First-principles data

Crystal	Symmetry	lab value	Functional	Calculated band gap with SOC [eV]	ρ [g/cm^3]
ZnSnP$_{14}$	Pnma	band gap = 1.6 eV	HSE06 hybrid DFT	1.90	3.01